We ran DFT-PBE on Al8EuSr (space group Cmmm) ((001)-plane biaxial strain: -1.5%) (remark: doubtful) and found that its DOS within ~0.2 eV of EF is 0.337 states/eV per atom and its spin polarization near the Fermi level is 24.81 %. We ran DFT-PBEsol on NiRh2 (space group I4/mmm) and found that its basal-plane ρλ is 3.796 10⁻¹⁶ Ω m² and its ρ0λ along c is 3.901 10⁻¹⁶ Ω m². We ran PBE+D3(BJ) on HgMgSe2 (space group P63mc) and found that its ΔHf is -0.69 eV/atom. We ran PBE+D3 on O4Sn3Zn (space group Pmm2) ((001)-plane biaxial strain: +3%) and found that its ΔE vs. the undeformed cell is 13.94 meV atom⁻¹ and its average of the two in-plane principal stresses (tension taken as positive) is 3.966 GPa. We ran HSE06@PBE on α-cristobalite O2Si (shear strain of +2.25% between the [110] and [001] directions) and found that its computed min. direct gap is 7.390 eV. As measured, unstrained O2Si (P42/mnm) has an optical gap of 8.75 eV (single crystal, 290 K, optical absorption threshold). When CoWP (space group Pnma) (at 12 GPa) is calculated with DFT-PBE, the cell parameter a is 5.720 Å, the b is 3.699 Å, the unit-cell parameter c is 6.675 Å, the volumetric mass density is 12.88 g cm⁻³, the average nearest-neighbour interatomic distance is 2.236 Å and the minimum first-shell distance around W is 2.366 Å. We ran DFT-PBEsol on As2CoFe (space group Pmn21) ((001)-plane biaxial strain: +1.2%) (remark: doubtful) and found that its DOS within ~0.2 eV of EF is 0.377 states/eV per atom. We ran DFT-r2SCAN on a sheet of SnHgSeTe (+2.25% biaxial strain in its plane) (remark: doubtful) and found that its ionization potential is 5.09 eV. We ran HSE06@PBE on HfSi3O8 (space group C2) and found that its computed band gap is 6.88 eV. When TiNbI8 (space group C2) is calculated with DFT-r2SCAN, the magnetic moment is 0.10 μB/atom. We ran PET-OMat-S (machine-learned potential) on Ir4ScSm (space group F-43m) and found that its compression modulus is 198 GPa. We ran SevenNet-l3i5 (machine-learned potential) on Sr2PtTeO6 (space group I4/m) (+1.5% biaxial strain in the (100) plane) and found that its V/N is 14.1 Å3/atom. We ran DFT (LDA) on KI (space group Fm-3m) (at 4.5 GPa) and found that its directional harmonic mean hole mass ⟨1/mh*⟩⁻¹ is 0.663 m_0. When Al4GaInN6 (space group P3m1) ((11-20)-plane biaxial strain: +1.6%) is calculated with MACE-MPA-0+D3(BJ) (machine-learned potential), the V/N is 11.6 Å3/atom. When Si11Sn (space group Pmm2) is calculated with PBE0@PBE, the computed min. direct gap is 1.503 eV. We ran DFT-r2SCAN on TiTa2NbO8 (space group Immm) and found that its longest center-to-vertex distance in the O coordination polyhedron is 2.059 Å. When rhombohedral AlNdO3 is calculated with DFT-PBE, the ΔHf is -3.25 eV/atom. Measurements on it find a formation enthalpy of -1794.1 kJ/mol (perovskite, 298 K). We ran DFT-PBEsol on GaP (space group R-3m) and found that its compression modulus is 78 GPa. When GaP (F-43m) is measured, the bulk modulus is 88 GPa (293 K). We ran MS2 on CoGe4Ni3 (space group R3) (remark: doubtful: it includes the strain energy of another functional's geometry) and found that its ΔHf is -0.20 eV/atom. We ran rSCAN on CdS2Zn (space group P3m1) and found that its computed band gap is 1.83 eV. When BaPb3S2Se2 (space group R-3m) is calculated with PET-OMAD-S (machine-learned potential), the single-crystal elastic constant C44 is 40.30 GPa. We ran DFT-PBEsol on C8Si7Sn (space group R3m) and found that its CBM effective mass is 0.46 m_0. We ran DFT (LDA) on Co2P (space group Fm-3m) and found that its lowest ω_opt(Γ) (< 0 if imaginary) is 315.7 cm-1. We ran PBE0 on Ga2InO6Sc (space group P-3m1) and found that its computed min. direct gap is 4.701 eV. We ran PET-OMAD-S (machine-learned potential) on a sheet of Hf2Se3S (-1.6% uniaxial strain along a shortest lattice vector) and found that its ΔE vs. the undeformed cell is 1.913 meV atom⁻¹ and its 2D uniaxial stress σ (positive in tension) is -0.998 N/m. When beta-SSn (space group Cmcm) is calculated with mBJ, the directional harmonic mean hole mass ⟨1/mh*⟩⁻¹ is 0.149 m_0. When SSn (orthorhombic, Pnma) is measured, the hole mass is 0.95 m_e (density-of-states). When Co2PtRuSi8 (space group Pmm2) is calculated with DFT-r2SCAN, the V/N is 13.9 Å3/atom. When phenacite-type Ge3N4 (+1.5% strain applied along the [0001] axis) is calculated with PBEsol0, the computed band gap is 4.13 eV. We ran DFT-PBEsol on CuF6K2W (space group Fm-3m) and found that its ΔHf is -2.04 eV/atom. When rock-salt AgF (space group Fm-3m) (-1.2% uniaxial strain along [001]) is calculated with DFT-PBEsol, the mean Fermi speed is 2.264 10⁵ m/s. We ran DFT (LDA) on a sheet of CuF2 (on the lattice of AgF2) and found that its computed band gap is 0.00 eV. When Al3In (space group Pm-3m) is calculated with PBE+SOC, the compression modulus is 59 GPa.